DFT results

We ran PET-OMat-S (machine-learned potential) on Ca1 Mg1 S2 (No. 166) and found that its average volume per atom is 20 A^3/atom.
We ran vdW-DF3-opt1 on As2 Ge1 Pb1 (No. 122) and found that its average volume per atom is 26 A^3/atom.
When Ag2 B2 Se1 Te3 (No. 5) (biaxial ε_∥ = +1.5%, (001) plane) is calculated with DFT-PBEsol, the average volume per atom is 22 A^3/atom.
When WPt2Cu (P4/mmm) is calculated with DFT-HSE06, the average volume per atom is 14 A^3/atom.
When Ga1 H1 P1 Rb1 (No. 156) is calculated with MS2, the average volume per atom is 22 A^3/atom.
Experiment gives Co1 Sc1 (Pm-3m) a volume of 15.55 Å³/atom (diffraction). We ran DFT-HSE06 on Co1 Sc1 (No. 221) and found that its average volume per atom is 17 A^3/atom.
We ran DFT-r2SCAN on Al5 Co1 Y1 (No. 123) (+3% [100] uniaxial strain) and found that its average volume per atom is 17 A^3/atom.
When Cu2 S3 Si1 (No. 44) is calculated with BEEF-vdW, the average volume per atom is 18 A^3/atom.
We ran r2SCAN+SOC on Al9 Mo1 Rh1 W1 (No. 149) and found that its average volume per atom is 15 A^3/atom.
We ran PET-OMat-S (machine-learned potential) on Al4 Nb1 Zr1 (No. 216) (biaxial ε_∥ = +1%, (001) plane) and found that its average volume per atom is 17 A^3/atom.
When La2 Sc1 Sn2 (No. 71) is calculated with DFT-PBEsol, the average volume per atom is 29 A^3/atom.
We ran DFT-PBEsol on TaNb2Mo3 (P4/mmm) and found that its average volume per atom is 16 A^3/atom.
When Nb1 Ni4 V3 (No. 139) is calculated with optPBE-vdW, the average volume per atom is 13 A^3/atom.
We ran DFT-PBEsol on Lu1 Os2 Si2 (No. 139) and found that its average volume per atom is 16 A^3/atom.
We ran AM05 on Mo1 N2 Zn1 (No. 194) (biaxial ε_∥ = -0.5%, (0001) plane) and found that its average volume per atom is 10 A^3/atom.
In the lab, WOCl4 (I4) shows a volume of 23.94 Å³/atom (diffraction). When tungsten tetrachloride oxide (WOCl₄) (No. 2) is calculated with rVV10, the average volume per atom is 24 A^3/atom.
When Ga1 In1 N3 Sc1 (No. 156) (at a pressure of 12 GPa) is calculated with DFT-r2SCAN, the average volume per atom is 11 A^3/atom.
When dizirconium carbide (Zr₂C) (No. 162) is calculated with DFT-HSE06, the average volume per atom is 17 A^3/atom.
We ran r2SCAN+rVV10 on Ge1 Sb1 Te3 (No. 160) (-0.8% [1-100] uniaxial strain) and found that its average volume per atom is 30 A^3/atom.
When Mn1 Se4 Te2 W2 (No. 156) is calculated with r2SCAN+rVV10 (remark: not the ground state), the average volume per atom is 23 A^3/atom.
When CaYCu4 (F-43m) is calculated with DFT (LDA), the average volume per atom is 16 A^3/atom.
We ran r2SCAN+SOC on stannite-type Cu₂HgSnS₄ (+2% [110] uniaxial strain) and found that its average volume per atom is 21 A^3/atom.
When Br1 I3 K2 Sn1 (No. 71) is calculated with PET-OMat-S (machine-learned potential), the average volume per atom is 47 A^3/atom.
We ran DFT-PBEsol on In2Al4AsPSb4 (Cm) and found that its average volume per atom is 28 A^3/atom.
When Ag2 Au1 Pt1 (No. 160) is calculated with MACE-MPA-0 (machine-learned potential), the average volume per atom is 17 A^3/atom.
We ran SCAN+rVV10 on YZrPSe (R3m) and found that its average volume per atom is 21 A^3/atom.
As measured, unstrained NbO (Pm-3m) has a volume of 12.44 Å³/atom (diffraction). We ran DFT-PBEsol on niobium(II) oxide (NbO) (No. 221) (biaxial ε_∥ = +2%, (110) plane) and found that its average volume per atom is 13 A^3/atom.
When Ag1 Al8 Ti2 (No. 123) is calculated with vdW-DF3-opt2, the average volume per atom is 17 A^3/atom.
We ran DFT-PBEsol on Cr2 V1 (No. 139) and found that its average volume per atom is 12 A^3/atom.
We ran MACE-MPA-0 (machine-learned potential) on In1 Ni1 Sn1 (No. 129) and found that its average volume per atom is 20 A^3/atom.
When Cu1 Zn4 (No. 139) is calculated with DFT-r2SCAN, the average volume per atom is 13 A^3/atom.
When Ti2Co3NiAl6 (I4mm) (at 3 GPa) is calculated with DFT-HSE06, the average volume per atom is 13 A^3/atom.